Simulation summary

[rev-vdW-DF2] SrHfPt₂Ga₂ in Imm2, no. 44, at 0.5 GPa: calculated bandgap = 0.00 eV
[rev-vdW-DF2] Sc₂Ge₂Te₅ in P3̄m1, no. 164, -1.2% uniaxial strain along [11-20]: energy relative to the unstrained structure = 0.901 meV per atom, uniaxial tensile stress (negative in compression) = -0.812 GPa
[GGA-PBEsol] SnSi₄ in R3m, no. 160, +2.4% biaxial strain in the (0001) plane, other dimensions held: avg. NN distance rNN = 2.420 Å, minimum first-shell distance around Sn = 2.549 Å, longest center-to-vertex distance in the Sn coordination polyhedron = 2.617 Å
[GGA-PBE] WHf₂SnS₈ in C2/m, no. 12: E_form = -0.95 eV per atom
[LDA] MnFe3Ge8 in C222, +2% uniaxial strain along [010]: lattice parameter a = 4.830 Å, cell parameter along the b axis = 8.300 Å, lattice parameter c = 8.113 Å, crystal density = 8.205 g/cm^3, avg. NN distance rNN = 2.470 Å, minimum first-shell distance around Ge = 2.480 Å
[GGA-PBE] WMo in Cmmm, no. 65, +1.6% uniaxial strain along [001]: volume per atom = 16.1 A^3/atom
[PET-MAD-S 1.6 (machine-learned potential)] InAlAsSb in P3m1, no. 156, on the lattice of InAlPSb: compression modulus = 66 GPa
[GLLB-SC] magnesium silicon arsenide in Pna2₁, no. 33: reciprocal of the direction-averaged inverse hole effective mass = 0.345 mₑ
[WC] Ni2GeSi in Pmm2: average DOS within approximately ±0.2 eV of the Fermi level = 0.310 states/eV per atom, mean carrier speed at the Fermi energy = 5.857 10⁵ m/s
[Tersoff (force field)] SiGe in P3m1, no. 156, -1% uniaxial strain along [1-100]: energy relative to the unstrained structure = 0.973 meV per atom, uniaxial tensile stress (negative in compression) = -1.457 GPa
[PBE+D3(BJ)] Al₄Se₃S in P3m1, no. 156 (remark: doubtful): volume per atom = 23.8 A^3/atom
[SCAN] rock-salt nickel(II) oxide (remark: not the ground state; doubtful): maximum site-projected spin moment = 1.707 μ_B [measured: ordered moment = 1.93 μB (for Ni)]
[GGA-PBE] Ruddlesden-Popper Ba2ZrO4 in I4/mmm: calculated minimum vertical band gap = 3.247 eV
[r2SCAN+D3(BJ)] In6P2As3Sb in Cm (remark: doubtful: so small a gap may close between the k-points): calculated bandgap = 0.07 eV
[LDA] Hg₂AsBr in R3m, no. 160: E_form = -0.18 eV per atom
[PET-MAD-S 1.6 (machine-learned potential)] PbZn₂S₂Se in P3m1, no. 156: E_form = -0.73 eV per atom
[r2SCAN+rVV10] chalcopyrite cadmium germanium phosphide in I4̄2d, no. 122: calculated minimum vertical band gap = 1.282 eV [measured: band gap = 1.8 eV (chalcopyrite, 298 K)]
[AM05] AuCuV₂S₄ in P6̄m2, no. 187: average DOS within approximately ±0.2 eV of the Fermi level = 0.480 states/eV per atom
[GGA-PBE] CuAu-ordered GaAlAs₂ in P4̄m2, no. 115, -1.5% biaxial strain in the (001) plane (remark: doubtful): electron effective mass = 0.07 mₑ
[GGA-PBE] CrVO4-type PVO₄, spins alternating (001) planes: net magnetization = 0.00 μ_B/atom
[GFN1-xTB (tight binding)] ZrNi6Si6 in P6/mmm, +1.5% uniaxial strain along [0001]: energy relative to the unstrained structure = 2.185 meV per atom, uniaxial tensile stress (negative in compression) = 2.736 GPa
[PBE+U] vanadium monoxide in R3̄m, no. 166, -1% uniaxial strain along [0001]: volume per atom = 10.4 A^3/atom [measured: unstrained VO (Fm-3m): volume = 8.57 Å³/atom (diffraction)]
[B3PW91] In₂PAs in P4̄m2, no. 115: calculated bandgap = 0.82 eV
[PET-OMat-S (machine-learned potential)] FeCo₂Pd₄ in R3̄m, no. 166: volume per atom = 13.8 A^3/atom